Simulation summary

crystal  symmetry  case  theory  result  experiment
Ba3N  P63/mcm  Ca substituting for Ba, 16.7% Ca  DFT (PBE)  density of electronic states g(E) within roughly 0.4 eV on either side of the Fermi level 0.867 states/eV per atom  -
TiSnSe2Te2  Pm, #6  neutral Se vacancy (next to 2 Sn and 1 Ti), 24 atoms/cell  TPSS  density of electronic states g(E) within roughly 0.4 eV on either side of the Fermi level 0.455 states/eV per atom  -
MgTi2O4  I4_1/amd, #141  -  PW91  density of electronic states g(E) within roughly 0.4 eV on either side of the Fermi level 0.587 states/eV per atom  -
iron monoaluminide  Pm-3m, #221  -  LDA (VWN)  density of electronic states g(E) within roughly 0.4 eV on either side of the Fermi level 1.124 states/eV per atom; spin polarization P close to the Fermi level -57.50 %; largest on-site spin moment 0.701 μB  ordered moment = 0 μB (for Fe)